Within DFT-PBE, Ni2AuSn (space group Fm-3m) (remark: without LO-TO splitting) is found to have a top optical phonon of 185 cm-1. Within DFT-HSE06, the (110) surface of rock-salt barium monosulfide (6.8-Å-thick slab) is found to have a calculated band gap of 2.00 eV. Measurements on bulk BaS (Fm-3m) find a band gap of 3.81 eV (an indirect gap, at an unstated temperature). ZrTi2N3 (space group Immm) was studied in DFT-PBEsol, where its lattice constant a equals 3.063 Å, its lattice constant b equals 4.352 Å, its lattice constant c equals 9.198 Å, its density equals 6.204 g/cm³, its mean distance to the nearest neighbour equals 2.121 Å and its shortest distance between two atoms equals 2.094 Å. The (010) surface of Ti2SiGe (space group P21/m) (9.1-Å-thick slab) was studied in DFT (LDA), where its density of states within about 0.2 eV of the Fermi level equals 0.548 states/eV per atom.